rev-vdW-DF2 run on GeSb2Se2Te2 [R3m] finished: lattice constant a = 4.163 Å, lattice constant c = 39.97 Å, density = 6.056 g/cm³, mean distance to the nearest neighbour = 2.901 Å, mean spacing of the layers = 13.32 Å
DFT-PBE run on BaTiO3 [Amm2], Ga substituting for Ti, 16.7% Ga finished: lattice constant a = 3.971 Å, lattice constant b = 5.858 Å, lattice constant c = 5.859 Å, mean distance from the doped site to its 4 nearest neighbours = 1.998 Å, change in volume per atom = 0.801 %
DFT-PBE run on Ga2PAs [C2], Se substituting for P (site 3 of 3), 1 in 9 finished: lattice constant a = 5.660 Å, lattice constant b = 16.99 Å, lattice constant c = 5.662 Å, mean distance from the doped site to its 4 nearest neighbours = 2.577 Å, change in volume per atom = 2.120 %
DFT-PBE run on Co3NiSi4 [R3] finished: lattice constant a = 6.277 Å, lattice constant c = 7.726 Å, density = 6.572 g/cm³, mean distance to the nearest neighbour = 2.325 Å, mean distance from Ni to its 13 nearest neighbours = 2.545 Å
DFT-PBEsol run on beta-Si3N4, carbon-for-nitrogen substitution (site 1 of 2), 1 in 24 finished: lattice constant a = 7.670 Å, lattice constant c = 2.906 Å, mean distance from the doped site to its 3 nearest neighbours = 1.810 Å, change in volume per atom = 0.952 %
DFT-PBEsol run on Bi, film, in (11-20) orientation,, about 9 Å thick finished: lattice constant a = 4.675 Å, lattice constant b = 7.845 Å, mean distance to the nearest neighbour = 3.025 Å, height between the outermost atoms = 6.550 Å
DFT-PBEsol run on antiferrodistortive TiSrO3 finished: lattice constant a = 5.487 Å, lattice constant c = 7.809 Å; vs measured: a = 5.51, c = 7.798 Å (tetragonal, below 105 K)
DFT-PBE run on MoTaN2 [P-3m1] finished: lattice constant a = 2.892 Å, lattice constant c = 5.783 Å, density = 12.09 g/cm³, mean distance to the nearest neighbour = 2.205 Å, shortest distance between two atoms = 2.202 Å
DFT-r2SCAN run on K4CdAs2 [R-3m] finished: lattice constant a = 5.788 Å, lattice constant c = 27.85 Å; vs measured: a = 5.797, c = 27.724 Å (diffraction structure determination)
DFT-PBEsol run on ZnCu2SiSe4 [I-4] finished: lattice constant a = 5.527 Å, lattice constant c = 10.90 Å
DFT-PBE run on SnGeN2 [Ima2] finished: lattice constant a = 5.708 Å, lattice constant b = 7.811 Å, lattice constant c = 5.154 Å, density = 6.340 g/cm³, mean distance to the nearest neighbour = 1.975 Å, shortest distance between two atoms = 1.845 Å
DFT-r2SCAN run on AlGa5Sb6 [P3m1] finished: lattice constant a = 4.346 Å, lattice constant c = 21.24 Å